First-principles data

CsPSSe2 [Immm], (110) surface, 11.4 Å film by r²SCAN => electron affinity χ 3.27 eV
SrScPd₂Al (100) [I-4m2], thickness t = 4.3 Å by vdW-DF (remark: doubtful: it includes the strain energy of another functional's geometry) => surface energy σ 1.08 J m-2
MgPtGa3 [I4mm], (100) surface, 5.7 Å film by MS-B86bl => calculated band gap 0.00 eV
Y₂CuAl₃ [P6₃/mmc] by HSE (remark: doubtful: it includes the strain energy of another functional's geometry) => formation enthalpy -0.51 eV per atom
Mg₄Rh₃Cu [I4/mmm] by r²SCAN+rVV10 => density of states within about 0.2 eV of the Fermi energy 0.326 states/eV per atom
Cs₂CaMnF₆ [Fm-3m], Cl atom occupying a F lattice site, 1 out of 18 by r²SCAN => ΔE_sub 2.53 eV
Pd₃PtCu₂Al₂ [Fmm2] by r²SCAN => average distance from Pd to its 12 nearest neighbors 2.703 Å
SrCu₃ [C2/m], Ca atom occupying a Sr lattice site (20-fold site), 1 out of 9 by GGA-PBEsol => density of states within about 0.4 eV of the Fermi energy 0.445 states/eV per atom
AuCu2Zn [Pmm2], (110) surface, 4.3 Å film by HSE12s => calculated band gap 0.00 eV
Pt₃Ag₂ [R-3m] by HSE => density of states within about 0.2 eV of the Fermi energy 0.536 states/eV per atom
InAl2Sb3 [Imm2], (010) surface, 13.3 Å film by GGA-PBEsol => ionization potential 4.73 eV
BaHBr2 [P2/m], Eu substituting for Ba (10-fold site), 1 in 8 by PET-OMat-S+D3(BJ) (machine-learned potential) => ΔE_sub 0.60 eV
TaIrZn₂ (100) [I-4m2], thickness t = 4.2 Å by GGA-PBEsol => surface energy σ 1.97 J m-2
Cd₂HgSeTe₂ [Cmc2₁], Bi atom occupying a Se lattice site, 1 out of 6 by GGA-PBEsol (remark: doubtful: it relaxed to a cell whose proportions differ from the given one's by over 8%) => calculated energy gap between occupied and unoccupied states 0.000 eV
W₃Mo₂Ni (010) [Amm2], thickness t = 8.1 Å by HSE => calculated band gap 0.00 eV
Hf₄Co₇Ge₆ [Im-3m], Ni atom occupying a Co lattice site (6-fold site), 1 out of 14 by r²SCAN+rVV10 => ΔE_sub 0.06 eV
Sc2GaAlAs4 [Amm2] by LAK (remark: doubtful: it includes the strain energy of another functional's geometry) => formation enthalpy -0.69 eV per atom
BaIr (11-20) [P6₃/mmc], thickness t = 5.3 Å by r²SCAN (remark: doubtful) => density of states within about 0.2 eV of the Fermi energy 0.561 states/eV per atom
SnGeSeTe [Pm] by r²SCAN0+SOC => calculated largest eigenvalue gap in the neighborhood of the Fermi level 0.690 eV, calculated energy gap between occupied and unoccupied states 0.690 eV
MnFe₂CoNi₆ [P2₁/m] by GGA-PBEsol => density of states within about 0.4 eV of the Fermi energy 0.936 states/eV per atom, spin polarization ratio near the Fermi energy -31.36 %, maximum local spin moment 3.106 μ_B, E_mix (ref. MnFe₃Ni₆ and MnCo₃Ni₆, both P21/m) -11.88 meV/atom
InGaSe2 [P3m1], sheet, 3 layers by vdW-DF-cx (remark: doubtful) => electron affinity χ 4.60 eV
Y₂Zn₅Si [P2₁/m] by HSE => density of states within about 0.4 eV of the Fermi energy 0.290 states/eV per atom
SnSSe [F-43m], Br substituting for S, 1 in 16 by DFT-LDA => calculated largest eigenvalue gap in the neighborhood of the Fermi level 0.337 eV, calculated energy gap between occupied and unoccupied states 0.000 eV; vs expt.: SnSSe (alloy, P-3m1): band gap 1.59 eV (nanostructure, diffuse reflectance)
SnSiO₄ [P6₃mc] by MS2 => formation enthalpy -2.10 eV per atom